[HSE] tetrataenite (NiFe), +1.12% shear strain between [100] and [001]: calculated VBM–CBM gap = 0.00 eV
[r²SCAN] CaCdPH in R-3m: lowest zone-center optical phonon frequency (negative if imaginary) = 72.37 1/cm
[SOGGA] FePd3 in Pmmn, spins up-down-up-down: magnetization M = 0.00 μB/atom; vs experiment: FePd3 (Pm-3m): saturation moment per atom = 1.1 μB (magnetic induction)
[HSE] RbCrVCl6 in P-31c (remark: doubtful: it includes the strain energy of another functional's geometry): ΔE vs. P312 order = -0.120 meV per atom
[DFT-LDA] KTaSe2 in P6_3/mmc: Debye characteristic temperature from elastic data = 300.3 K
[r²SCAN] MnTeS2 in R-3m, +2% biaxial strain in the (0001) plane, other dimensions held: magnetization M = 1.07 μB/atom
[optB88-vdW] MnP-type PdGe in Pnma: density of electronic states g(E) within roughly 0.2 eV on either side of the Fermi level = 0.256 states/eV per atom
[r2SCAN+D3(BJ)] C18H12N6NiS4 in P-1, at 3 GPa (remark: without LO-TO splitting): highest Γ-point phonon frequency = 3391 1/cm